Calculated properties

ZnP2O4H4 (Pmma), F substituting for O (2-fold site), 1 in 16 | r²SCAN+D3(BJ) | calculated widest gap near the Fermi level 3.838 eV | calculated gap between filled and empty levels 0.000 eV
tetragonal MgPtAl5 (P4/mmm, tetragonal), neutral Al antisite on the Mg site, supercell size: 28 atoms | DFT-PBEsol | density of states within about 0.4 eV of the Fermi level 0.348 states/eV per atom
monoclinic CrMnRu2 (C2/m, monoclinic) | SevenNet-l3i5 (machine-learned potential) | volume 13 Å³/atom
monoclinic K2PuCl6 (C2/m, monoclinic) | DFT-PBEsol | volume 30 Å³/atom [expt.: volume = 31.14 Å³/atom (diffraction)]
cubic Y6In2CO (Fm-3m, cubic), neutral In antisite on the Y site, 30-atom host supercell, chemical potentials taken from the elemental phases | DFT-HSE06 (remark: doubtful: it includes the strain energy of another functional's geometry) | formation energy 1.7 eV
trigonal OsCd2C6N6 (P-31m, trigonal), neutral Cd vacancy, supercell size: 30 atoms | MS2 | net spin moment of the cell 2 μB | largest spin moment on one atom 0.554 μB
monoclinic InGa4AlSb6(010) surface (Cm, monoclinic), 13.1 Å thin film | DFT-HSE06 | mean distance to the nearest neighbour 2.654 Å | distance between the film's outermost nuclei 11.75 Å | shortest distance between two atoms 2.606 Å
orthorhombic BaAu2SnS4 (C2221, orthorhombic), vanadium substitutional on Sn, site fraction 1/4 | DFT-r2SCAN | net spin moment of the cell 1 μB | largest spin moment on one atom 1.018 μB
MgHg2Zn2Te5 (R3m), (11-20) surface, 8.9 Å film | HISS | calculated band gap 2.3 eV
triclinic Sn2Ge2SSe7 (P1, triclinic) | r²SCAN+D3(BJ) | lattice constant a 3.689 Å | lattice constant b 6.406 Å | lattice constant c 12.85 Å
monoclinic Ti2Sn2S5Se3 (Cm, monoclinic), neutral S vacancy (site 3 of 4), 24-atom host supercell, chemical potentials taken from the elemental phases | SevenNet-l3i5+D3(BJ) (machine-learned potential) | formation energy 1.4 eV
Hf4ZrSe10 (C2/m), sheet, 1 layer | DFT (LDA) | ionization potential 5.7 eV
monoclinic HgZn4S3Te2(010) surface (Cm, monoclinic), 8.1 Å thin film | DFT-r2SCAN | electron affinity 3.7 eV
monoclinic W5MoIr5Cu (Pm, monoclinic), Re substitutional on W (site 5 of 5), site fraction 1/10 | r²SCAN+SOC (remark: doubtful: it includes the strain energy of another functional's geometry) | substitution energy -0.1 eV
Y2CuSe (R-3m), neutral Cu-on-Y antisite, 28-atom cell | DFT-PBEsol | density of states within about 0.4 eV of the Fermi level 0.718 states/eV per atom
tetragonal HfTi3Pt18In2 (I4mm, tetragonal) | DFT-PBEsol | volume 15 Å³/atom
orthorhombic YPd2Ga(001) surface (Pnma, orthorhombic), 8.3 Å thin film | DFT-HSE06 | calculated band gap 0.0 eV
tetragonal Hf2MnIr (P4/mmm, tetragonal) | PET-OMat-S (machine-learned potential) | elastic constant C44 74.88 GPa | Poisson's ratio (Hill average) 0.303 | longitudinal speed of sound in a polycrystal 4.435 km/s | transverse speed of sound in a polycrystal 2.358 km/s | elastic Debye temperature 307.7 K
TiAl5 (Cmmm), (100) surface, 7.9 Å film | DFT-r2SCAN | mean distance to the nearest neighbour 2.764 Å | distance between the film's outermost nuclei 6.186 Å | shortest distance between two atoms 2.678 Å
ZrPt4S5Se5 (Cm), sheet, 1 layer | rVV10 | formation energy -0.5 eV/atom
tetragonal BeCd4S5 (I-4, tetragonal) | DFT-HSE06 | calculated band gap 2.6 eV
monoclinic Pt3Si (C2/m, monoclinic), As substitutional on Si, site fraction 1/8 | DFT-r2SCAN | lattice constant a 7.710 Å | lattice constant b 7.868 Å | lattice constant c 5.401 Å | mean distance from the doped site to its 6 nearest neighbours 2.477 Å | change in volume per atom 0.880 %
B1 americium phosphide | DFT-PBEsol | elastic constant C44 32.02 GPa | largest spin moment on one atom 5.737 μB | Poisson's ratio (Hill average) 0.241 | longitudinal speed of sound in a polycrystal 3.884 km/s | transverse speed of sound in a polycrystal 2.268 km/s | elastic Debye temperature 266.0 K
SrMgCu2Si2 (P-3m1), neutral Cu-on-Mg antisite, 24-atom cell | DFT-HSE06 | density of states within about 0.4 eV of the Fermi level 0.346 states/eV per atom